Volume, by material and method

### BaCu(SeO3)2 (Pmn21)
| source | value | notes |
|---|---|---|
| r2SCAN+U | 15.84 Å³/atom | calculated |
| r²SCAN | 15.82 Å³/atom | calculated |
| measured | 15.73 Å³/atom | diffraction |

### C6H12BNO6 (C2221)
| source | value | notes |
|---|---|---|
| r2SCAN+rVV10 | 8.64 Å³/atom | calculated |
| measured | 9.17 Å³/atom | 293 K, diffraction |

### GeF2 (P212121)
| source | value | notes |
|---|---|---|
| PET-MAD-S 1.6 (machine-learned potential) | 16.73 Å³/atom | calculated |
| PBEsol | 15.84 Å³/atom | calculated |
| rev-vdW-DF2 | 15.74 Å³/atom | calculated |
| measured | 16.73 Å³/atom | diffraction |

### Zn4Si2O7(OH)2·H2O (Imm2)
| source | value | notes |
|---|---|---|
| r²SCAN | 11.49 Å³/atom | calculated |
| PBE | 11.96 Å³/atom | calculated |
| LDA | 10.96 Å³/atom | calculated |
| measured | 11.48 Å³/atom | diffraction |
| measured | 11.53 Å³/atom | diffraction |
| measured | 11.46 Å³/atom | 70 K, diffraction |